Computed values

[SevenNet-l3i5 (machine-learned potential)] tetragonal TiZrPb2O6 [P4/mmm, No. 123], at a pressure of 12 GPa: V/N = 12.9 Å³ per atom
[PBE] AlN [F-43m]: V/N = 10.7 Å³ per atom [measured: AlN (P63mc): volume = 10.43 Å³/atom (diffraction)]
[PBEsol] Li2PdC2 [P-3m1]: V/N = 12.9 Å³ per atom
[WC] trigonal MoVN2 [P-3m1, No. 164]: V/N = 9.2 Å³ per atom
[rev-vdW-DF2] alpha-SnSe [Pnma, No. 62], (100) in-plane biaxial strain of -2.4%: V/N = 26.4 Å³ per atom [measured: unstrained SnSe (Fm-3m): volume = 27.27 Å³/atom (diffraction)]
[PBE+D3(BJ)] AsTaF8 [Cmmm], at 1.5 GPa: V/N = 14.0 Å³ per atom
[r2SCAN] fcc Al: V/N = 15.9 Å³ per atom [measured: volume = 16.41 Å³/atom (diffraction)]
[MACE-MPA-0 (machine-learned potential)] β-K2CO3: V/N = 16.7 Å³ per atom [measured: K2CO3 (P21/c): volume = 15.66 Å³/atom (diffraction)]
[PBE] cubic TiCu2Ni [F-43m, No. 216]: V/N = 12.7 Å³ per atom
[optB88-vdW] rock-salt ScN [Fm-3m], +1% uniaxial strain along [001]: V/N = 11.5 Å³ per atom [measured: unstrained ScN (Fm-3m): volume = 11.46 Å³/atom (diffraction)]
[non-SCC DFTB (tight binding)] trigonal SiO2 [P3121, No. 152], at a pressure of 5 GPa: V/N = 10.8 Å³ per atom [measured: SiO2 (P3221) at ambient pressure: volume = 13.03 Å³/atom (diffraction)]
[SCAN] hexagonal InPS2 [P-6m2, No. 187]: V/N = 20.3 Å³ per atom
[r2SCAN] rock-salt HfN [Fm-3m, No. 225]: V/N = 11.6 Å³ per atom [measured: volume = 11.53 Å³/atom (diffraction)]
[LDA] orthorhombic VCuSSe [Pmm2, No. 25], (001) in-plane biaxial strain of -1%: V/N = 18.9 Å³ per atom
[PBEsol] γ′-Ni3Al [Pm-3m]: V/N = 10.9 Å³ per atom
[r2SCAN] wurtzite AlSb, -2.25% [0001] uniaxial strain: V/N = 29.1 Å³ per atom [measured: unstrained AlSb (F-43m): volume = 28.86 Å³/atom (diffraction)]